First-principles data

TPSS gives neutral gallium on the indium site (Ga_In) (site 1 of 3) in monoclinic GaInP₂ in Pm (24-atom cell, from the pure elements) (remark: doubtful: it includes the strain energy of another functional's geometry) a formation enthalpy of -0.51 eV. PBEsol gives the (100) surface plane of FeB-type hafnium monosilicide (13.7 Å film) an E_vac − EF of 2.85 eV. PET-OMAD-S (machine-learned potential) gives tetragonal PbSnSe₂ in P4/mmm an average volume per atom of 27.4 Å3/atom. HSEsol predicts that the (010) surface plane of orthorhombic Al₂InAs₃ in Imm2 (6.2 Å film) has a calculated direct band gap of 1.310 eV. AM05 gives the (001) surface plane of cubic sodium thallide in Fd3̄m (7.5 Å film) (remark: doubtful: it includes the strain energy of another functional's geometry) a surface energy σ of 0.40 J m-2. r²SCAN gives the (100) surface of ZrO2 in P42/nmc (9.0 Å film) an E_vac − E_VBM of 5.34 eV. PBEsol gives rock-salt rubidium chloride a lattice parameter a of 6.544 angstrom, a mass per unit volume of 2.866 g/cc, a mean nearest-neighbour distance of 3.272 angstrom and a shortest interatomic distance of 3.272 angstrom. In experiments on it, a = 6.581 Å (298 K) and the density is 2.797 g/cm³ (rock salt, 300 K, X-ray density). SevenNet-l3i5 (machine-learned potential) gives sulfur substituting for nitrogen (S_N) (site 2 of 2) in triclinic B₃C₆PN₂ in P1 (1 in 8) a substitution energy E_sub of 2.13 eV. WC gives gallium substituting for tin (Ga_Sn) in trigonal SnGe₉Si₂ in P3m1 (1 in 4) (remark: doubtful: the moment doesn't fit the electron count, so bands are partly filled on this k-mesh) a net spin magnetic moment per cell of 0.530 Bohr magnetons and a maximum site-projected spin moment of 0.067 Bohr magnetons. r²SCAN gives a neutral aluminum vacancy (V_Al) (site 2 of 2) in monoclinic Al₃GaIn₂P₆ in Cm (36-atom cell, from the pure elements) (remark: doubtful: it includes the strain energy of another functional's geometry) a formation enthalpy of 5.46 eV. PBEsol gives sulfur substituting for phosphorus (S_P) (next to 3 B and 1 Ga) in trigonal GaBP₂ in P3m1 (under +0.5% of biaxial strain in the (0001) plane, 1 in 18) a lattice parameter a of 3.509 angstrom, a c lattice constant of 5.893 angstrom, a doped-site bond distance d_avg, averaged over the 4 nearest neighbours of 2.351 angstrom and a relative change in volume per atom of -0.213 %. PBE gives gallium substituting for aluminum (Ga_Al) in trigonal AlIn₅P₅As in P3m1 (1 in 4) a calculated largest gap near EF of 0.471 eV and a calculated energy gap between occupied and unoccupied states of 0.471 eV. PBEsol predicts that tetragonal Al₂NiRu in P4/mmm has an average volume per atom of 12.5 Å3/atom. PBE+D4 gives the (0001) surface of 4H-Ag in P63/mmc (16.3 Å film) (remark: doubtful: it includes the strain energy of another functional's geometry) a surface energy σ of 1.27 J m-2. In experiments on Ag (Fm-3m), the mean surface energy is 1.14 J/m². PBE+D3 predicts that the (110) surface plane of rock-salt lithium chloride in Fm3̄m (9.0 Å film) has an E_vac − E_VBM of 6.30 eV. LDA predicts that a neutral Ti interstitial in Ti4ZnSnN2 in P-6m2 (32-atom cell) has a DOS within ~0.4 eV of EF of 0.595 states/eV per atom. HSE06@PBE gives the (010) surface plane of monoclinic Ga₂AlLi₃S₃Se₃ in Cm (5.5 Å film) a calculated electronic band gap of 2.60 eV. PBE gives C49 zirconium disilicide a lattice parameter a of 3.705 angstrom, a b-axis lattice constant of 14.80 angstrom, a c lattice constant of 3.679 angstrom, a mass per unit volume of 4.854 g/cc, a mean nearest-neighbour distance of 2.584 angstrom and a shortest interatomic distance of 2.418 angstrom. Experimentally, it has a = 3.706, b = 14.735, c = 3.672 Å (diffraction, on the paper's own axes) and a density of 4.88 g/cm³ (orthorhombic, theoretical density). revTPSS predicts that the (11-20) surface of wurtzite MgSe in P63mc (6.3 Å film) has a calculated electronic band gap of 3.13 eV. As measured, bulk MgSe (zincblende, F-43m) has a band gap of 4.0 eV. MACE-MPA-0+D3(BJ) (machine-learned potential) predicts that the (10-10) surface of InAlO3 in P63/mmc (11.3 Å film) has a surface energy σ of 1.26 J m-2. PBE+D3(BJ) predicts that In2SeS in P-3m1 has an average volume per atom of 27.6 Å3/atom. PBE gives the (110) surface of Hf2RuNi in Fm-3m (9.1 Å film) a DOS within ~0.2 eV of EF of 0.737 states/eV per atom. r2SCAN+D4 gives monoclinic BiSb₃Se₂Te₄ in Cm (remark: doubtful: the gap is so narrow that the bands may be inverted) a hole effective mass (harmonic mean over directions) of 0.314 mₑ. RPBE gives a 2D form of 1T-tin diselenide in P3̄m1 (2 layers) an EA of 5.13 eV. When SnSe2 (P-3m1) is measured, the electron affinity is 5.18 eV (n-type).